{"compound": "PtAu", "space_group": "P4/mmm", "method": "GGA-PBEsol", "density [g/cm³]": 20.42, "mean distance to the nearest neighbour [Å]": 2.809, "mean distance from Pt to its 12 nearest neighbours [Å]": 2.825, "mean distance from Au to its 12 nearest neighbours [Å]": 2.825}
{"compound": "NaNbN2", "space_group": "R-3m, rhombohedral", "method": "r²SCAN", "density [g/cm³]": 5.032, "mean distance to the nearest neighbour [Å]": 2.204, "lattice constant a [Å]": 3.125, "lattice constant c [Å]": 16.85, "mean distance from the Nb site to its 6 nearest neighbours [Å]": 2.109, "expt.": "a = 3.144, c = 16.942 Å (single crystal, single-crystal diffraction)"}
{"compound": "WCo2Ag", "space_group": "P4/mmm, tetragonal", "method": "GGA-PBEsol", "density [g/cm³]": 13.28, "mean distance to the nearest neighbour [Å]": 2.567, "lattice constant a [Å]": 3.958, "lattice constant c [Å]": 3.270, "mean distance from the W site to its 12 nearest neighbours [Å]": 2.644}
{"compound": "PbSnTe2", "space_group": "R-3m, rhombohedral", "method": "GGA-PBEsol", "density [g/cm³]": 7.474, "mean distance to the nearest neighbour [Å]": 3.167, "lattice constant a [Å]": 4.500, "lattice constant c [Å]": 22.09, "mean distance from the Te site to its 6 nearest neighbours [Å]": 3.184}
{"compound": "SrMg2As2", "space_group": "P-3m1, trigonal", "method": "GGA-PBEsol", "density [g/cm³]": 3.859, "mean distance to the nearest neighbour [Å]": 2.770, "lattice constant a [Å]": 4.400, "lattice constant c [Å]": 7.343, "mean distance from the Sr site to its 6 nearest neighbours [Å]": 3.174}
{"compound": "InAl3Sb2As2", "space_group": "P-4m2, tetragonal", "method": "GGA-PBEsol", "density [g/cm³]": 4.474, "mean distance to the nearest neighbour [Å]": 2.575, "lattice constant a [Å]": 4.264, "lattice constant c [Å]": 12.02, "mean distance from the Sb site to its 4 nearest neighbours [Å]": 2.648}
{"compound": "chalcopyrite copper gallium telluride", "method": "GGA-PBEsol", "density [g/cm³]": 6.014, "mean distance to the nearest neighbour [Å]": 2.568, "lattice constant a [Å]": 5.989, "lattice constant c [Å]": 11.96, "mean distance from Cu to its 4 nearest neighbours [Å]": 2.543, "expt.": "density = 5.99 g/cm³ (chalcopyrite), a = 6 Å (chalcopyrite, 300 K)"}
{"compound": "TiRuNiAl", "space_group": "P4mm, tetragonal", "method": "GGA-PBEsol", "density [g/cm³]": 7.415, "mean distance to the nearest neighbour [Å]": 2.554, "lattice constant a [Å]": 3.038, "lattice constant c [Å]": 5.692, "mean distance from the Ti site to its 14 nearest neighbours [Å]": 2.747}
{"compound": "TiNb2CN2", "space_group": "P-6m2, hexagonal", "method": "GGA-PBEsol", "density [g/cm³]": 7.211, "mean distance to the nearest neighbour [Å]": 2.187, "lattice constant a [Å]": 2.950, "lattice constant c [Å]": 8.364, "mean distance from the Ti site to its 6 nearest neighbours [Å]": 2.158}
{"compound": "InScN2", "space_group": "R3m", "method": "GGA-PBEsol", "density [g/cm³]": 5.256, "mean distance to the nearest neighbour [Å]": 2.105, "lattice constant a [Å]": 3.489, "lattice constant c [Å]": 16.88, "mean distance from the Sc site to its 4 nearest neighbours [Å]": 2.099}
{"compound": "purple plague (AuAl2)", "space_group": "Fm-3m", "method": "GGA-PBEsol", "density [g/cm³]": 7.701, "mean distance to the nearest neighbour [Å]": 2.600, "lattice constant a [Å]": 6.004, "mean distance from Al to its 4 nearest neighbours [Å]": 2.600, "expt.": "density = 7.71 g/cm³ (fcc, X-ray density from lattice constant), a = 6 Å (face-centred cubic)"}
{"compound": "Al4AsP3", "space_group": "P-43m, cubic", "method": "GGA-PBEsol", "density [g/cm³]": 2.719, "mean distance to the nearest neighbour [Å]": 2.385, "lattice constant a [Å]": 5.522, "mean distance from As to its 4 nearest neighbours [Å]": 2.433, "mean distance from P to its 4 nearest neighbours [Å]": 2.378}
{"compound": "gallium antimonide-I", "method": "GGA-PBEsol", "density [g/cm³]": 5.565, "mean distance to the nearest neighbour [Å]": 2.647, "lattice constant a [Å]": 6.114, "mean distance from the Sb site to its 4 nearest neighbours [Å]": 2.647, "expt.": "density = 5.6137 g/cm³ (single crystal, 298 K), a = 6.09 Å (cubic, single crystal)"}
{"compound": "SnSi3", "space_group": "Fmm2, orthorhombic", "method": "GGA-PBEsol", "density [g/cm³]": 3.439, "mean distance to the nearest neighbour [Å]": 2.413, "lattice constant a [Å]": 4.015, "lattice constant b [Å]": 9.611, "lattice constant c [Å]": 10.16, "mean distance from the Sn site to its 4 nearest neighbours [Å]": 2.583}
{"compound": "BaAuP", "space_group": "P6_3/mmc, hexagonal", "method": "GGA-PBEsol", "density [g/cm³]": 8.165, "mean distance to the nearest neighbour [Å]": 2.804, "lattice constant a [Å]": 4.356, "lattice constant c [Å]": 9.039, "mean distance from the P site to its 3 nearest neighbours [Å]": 2.515, "expt.": "a = 4.407, c = 8.998 Å (diffraction)"}
{"compound": "LaScP2", "space_group": "P4/mmm", "method": "GGA-PBEsol", "density [g/cm³]": 4.486, "mean distance to the nearest neighbour [Å]": 2.818, "mean distance from La to its 6 nearest neighbours [Å]": 2.833, "mean distance from Sc to its 6 nearest neighbours [Å]": 2.833}
{"compound": "SiGeO4", "space_group": "I4_1md, tetragonal", "method": "GGA-PBEsol", "density [g/cm³]": 5.275, "mean distance to the nearest neighbour [Å]": 1.789, "lattice constant a [Å]": 6.102, "lattice constant c [Å]": 5.570, "mean distance from Ge to its 6 nearest neighbours [Å]": 1.878, "mean distance from Si to its 6 nearest neighbours [Å]": 1.804}
{"compound": "LuCu2Si2", "space_group": "I4/mmm, tetragonal", "method": "GGA-PBEsol", "density [g/cm³]": 8.027, "mean distance to the nearest neighbour [Å]": 2.453, "lattice constant a [Å]": 3.864, "lattice constant c [Å]": 9.926, "mean distance from the Lu site to its 16 nearest neighbours [Å]": 3.055, "expt.": "a = 3.907, c = 9.995 Å (ThCr2Si2 type, powder, 300 K, X-ray diffraction)"}
{"compound": "YGa2", "space_group": "P6/mmm", "method": "GGA-PBEsol", "density [g/cm³]": 6.253, "mean distance to the nearest neighbour [Å]": 2.649, "lattice constant a [Å]": 4.163, "lattice constant c [Å]": 4.041, "mean distance from the Ga site to its 3 nearest neighbours [Å]": 2.403, "expt.": "a = 4.211, c = 4.112 Å (diffraction)"}
{"compound": "MnP-type NiSi", "space_group": "Pnma", "method": "GGA-PBEsol", "density [g/cm³]": 6.098, "mean distance to the nearest neighbour [Å]": 2.266, "lattice constant a [Å]": 5.142, "lattice constant b [Å]": 3.319, "lattice constant c [Å]": 5.539, "mean distance from the Ni site to its 10 nearest neighbours [Å]": 2.463, "expt.": "density = 5.927 g/cm³ (X-ray), a = 5.18, b = 3.34, c = 5.62 Å (diffraction, on the paper's own axes)"}
{"compound": "indium(I) chloride", "space_group": "Fm-3m, cubic", "method": "r²SCAN", "density [g/cm³]": 3.841, "mean distance to the nearest neighbour [Å]": 3.191, "lattice constant a [Å]": 6.381, "mean distance from the In site to its 6 nearest neighbours [Å]": 3.191, "expt.": "InCl (phase not stated): density = 4.19 g/cm³ (cubic)"}
{"compound": "B4P3N", "space_group": "Cm, monoclinic", "method": "GGA-PBEsol", "density [g/cm³]": 3.084, "mean distance to the nearest neighbour [Å]": 1.780, "lattice constant a [Å]": 11.38, "lattice constant b [Å]": 3.042, "lattice constant c [Å]": 5.269, "β of the conventional cell [°]": 117.5}
{"compound": "LaRu2Si2", "space_group": "I4/mmm, tetragonal", "method": "GGA-PBEsol", "density [g/cm³]": 7.596, "mean distance to the nearest neighbour [Å]": 2.545, "lattice constant a [Å]": 4.197, "lattice constant c [Å]": 9.857, "mean distance from the Ru site to its 4 nearest neighbours [Å]": 2.372, "expt.": "a = 4.22, c = 9.951 Å (diffraction)"}
{"compound": "GaInP2", "space_group": "P3m1, trigonal", "method": "GGA-PBEsol", "density [g/cm³]": 4.517, "mean distance to the nearest neighbour [Å]": 2.405, "lattice constant a [Å]": 3.984, "lattice constant c [Å]": 6.591, "mean distance from the In site to its 4 nearest neighbours [Å]": 2.504}
{"compound": "rock-salt ZrC", "space_group": "Fm-3m", "method": "GGA-PBEsol", "density [g/cm³]": 6.737, "mean distance to the nearest neighbour [Å]": 2.335, "lattice constant a [Å]": 4.669, "mean distance from the Zr site to its 6 nearest neighbours [Å]": 2.335, "expt.": "density = 6.56 g/cm³ (cubic, theoretical), a = 4.685 Å"}
{"compound": "rock-salt calcium selenide", "space_group": "Fm-3m, cubic", "system": "uniaxially strained by +2% along [001]", "method": "GGA-PBEsol", "density [g/cm³]": 3.868, "mean distance to the nearest neighbour [Å]": 2.923, "shortest distance from Se to its first shell of neighbours [Å]": 2.923, "longest distance from Se to its first shell of neighbours [Å]": 2.990, "mean transverse strain [%]": -0.267, "expt.": "unstrained CaSe (Fm-3m): density = 3.8 g/cm³"}
{"compound": "V3Co", "space_group": "Pm-3n", "method": "GGA-PBEsol", "density [g/cm³]": 7.272, "mean distance to the nearest neighbour [Å]": 2.363, "lattice constant a [Å]": 4.590, "mean distance from the Co site to its 12 nearest neighbours [Å]": 2.566, "expt.": "a = 4.676 Å (A15)"}
{"compound": "antifluorite magnesium silicide", "system": "uniaxially strained by -1.5% along [001]", "method": "GGA-PBEsol", "density [g/cm³]": 2.037, "mean distance to the nearest neighbour [Å]": 2.728, "shortest distance from Mg to its first shell of neighbours [Å]": 2.728, "longest distance from Mg to its first shell of neighbours [Å]": 2.728, "mean transverse strain [%]": 0.277, "expt.": "unstrained Mg2Si (Fm-3m): density = 1.95 g/cm³"}
{"compound": "body-centered cubic tantalum", "method": "GGA-PBEsol", "density [g/cm³]": 16.98, "mean distance to the nearest neighbour [Å]": 2.843, "lattice constant a [Å]": 3.283, "mean distance from the Ta site to its 8 nearest neighbours [Å]": 2.843, "expt.": "density = 16.6 g/cm³ (bulk), a = 3.298 Å (bcc, 298 K, X-ray diffraction)"}
{"compound": "boron nitride", "space_group": "F-43m, cubic", "method": "GGA-PBEsol", "density [g/cm³]": 3.510, "mean distance to the nearest neighbour [Å]": 1.562, "lattice constant a [Å]": 3.608, "mean distance from the N site to its 4 nearest neighbours [Å]": 1.562, "expt.": "density = 3.45 g/cm³ (zincblende, experimental, not X-ray), a = 3.62 Å (zincblende, 298 K)"}
{"compound": "AuCuAl", "space_group": "F-43m, cubic", "method": "GGA-PBEsol", "density [g/cm³]": 9.743, "mean distance to the nearest neighbour [Å]": 2.515, "lattice constant a [Å]": 5.809, "mean distance from the Au site to its 4 nearest neighbours [Å]": 2.515}
{"compound": "CsCdH3", "space_group": "Pm-3m", "method": "r²SCAN", "density [g/cm³]": 5.179, "mean distance to the nearest neighbour [Å]": 2.329, "lattice constant a [Å]": 4.302, "mean distance from the H site to its 2 nearest neighbours [Å]": 2.151}